Simulation summary

wurtzite cadmium(II) selenide by r2SCAN0 → isotropic shear modulus 16.3 GPa, E_iso 44.4 GPa, Poisson's ratio of a randomly oriented polycrystal 0.364, elastic stiffness constant C11 77.4 GPa, elastic stiffness constant C12 46.0 GPa, elastic stiffness constant C13 39.2 GPa; vs measured: shear modulus = 15.3 GPa, Young's modulus = 42.17 GPa (polycrystal, 295 K, from pulse-echo speeds of sound), Poisson's ratio = 0.38 (polycrystal, 295 K, from pulse-echo speeds of sound), C11 = 74.6 GPa (hexagonal, 298 K, ultrasound), C12 = 45.2 GPa, C13 = 39.3 GPa (hexagonal, single crystal, constant electric field)
Ag2 Rb1 S4 Sb1 (space group #154) by rev-vdW-DF2 → cell parameter a 6.641 Å, unit-cell parameter c 16.706 Å; vs measured: a = 6.63, c = 16.7 Å (diffraction)
Cs1 La1 O12 P4 (space group #4) by r2SCAN+D4 → cell parameter a 7.235 Å, cell length b 9.298 Å, unit-cell parameter c 8.837 Å, unit cell parameter beta 99.32 degrees
pyrite-type osmium ditelluride by r2SCAN+rVV10 → cell parameter a 6.419 Å; vs measured: a = 6.369 Å (pyrite)